First-principles data

Calculations on YSc2Te4 (Cmcm) with r²SCAN+rVV10 yield an average QTAIM atomic volume of Y of 17.1 Å^3, an average QTAIM atomic volume of Sc of 12.1 Å^3 and an average QTAIM atomic volume of Te of 40.2 Å^3.
Calculations on La6Rh2IrPt (R3, #146) with r2SCAN meta-GGA yield an imaginary dielectric function ε2 (interband only) at 3 eV of 14 and an imaginary dielectric function ε2 (interband only) at 5 eV of 7.9.
With r²SCAN+U, we obtain for FrCe2Br8 (P-1, #2) an E_f of -1.99 eV atom⁻¹.
With r²SCAN shifted to the HSE06 gap, we obtain for RbK2RhH6 (Fm-3m, #225) an energy at which direct absorption first reaches 10 per micrometre of 5.66 eV, an α_dir(589 nm) of 0.00 per μm and a maximum theoretical PV efficiency for a 0.5-micrometer-thick absorber (direct absorption only) of 0.0 %.
With r2SCAN meta-GGA, we obtain for ScCrSi (Pnma) a density of states at the Fermi level of 0.33 per eV per atom.
With r2SCAN meta-GGA, we obtain for EuGe3 (P63/mmc) a ρλ figure of merit along the worst transport axis of 39.9 ×10⁻¹⁶ Ω m².
With r²SCAN+rVV10, we obtain for Ba2Sc2Sb2S (I4/mmm) a Bader partial charge averaged over Ba sites of 1.18 e, a Bader partial charge averaged over Sc sites of 1.53 e, a Bader partial charge averaged over Sb sites of -1.88 e and a Bader partial charge averaged over S sites of -1.66 e.
With r²SCAN+rVV10, we obtain for Ag3CuIn4Te8 (P-4) an average QTAIM atomic volume of Ag of 25.3 Å^3, an average QTAIM atomic volume of Cu of 17.5 Å^3, an average QTAIM atomic volume of In of 24.8 Å^3 and an average QTAIM atomic volume of Te of 40.9 Å^3.
With r2SCAN meta-GGA, we obtain for CuTiSnS4 (Imma) an average QTAIM atomic volume of Cu of 14.4 Å^3, an average QTAIM atomic volume of Ti of 9.4 Å^3, an average QTAIM atomic volume of Sn of 15.5 Å^3 and an average QTAIM atomic volume of S of 24.4 Å^3.
With r2SCAN meta-GGA, we obtain for Ba2Cu4GaGe3 (P-4m2, #115) an optical dielectric constant (real part, 633 nm) of -6.5 and an imaginary part of the dielectric constant at a wavelength of 633 nm of 11.
Calculations on CaLa2Pd (Cmcm, #63) with r2SCAN meta-GGA yield a magnetic moment of 0.20 μB/atom.
With r2SCAN meta-GGA, we obtain for LiMg4V3O12 (I-42d, #122) a cell volume per atom of 11.1 Å³ per atom. When it is measured, the volume is 11.17 Å³/atom (diffraction).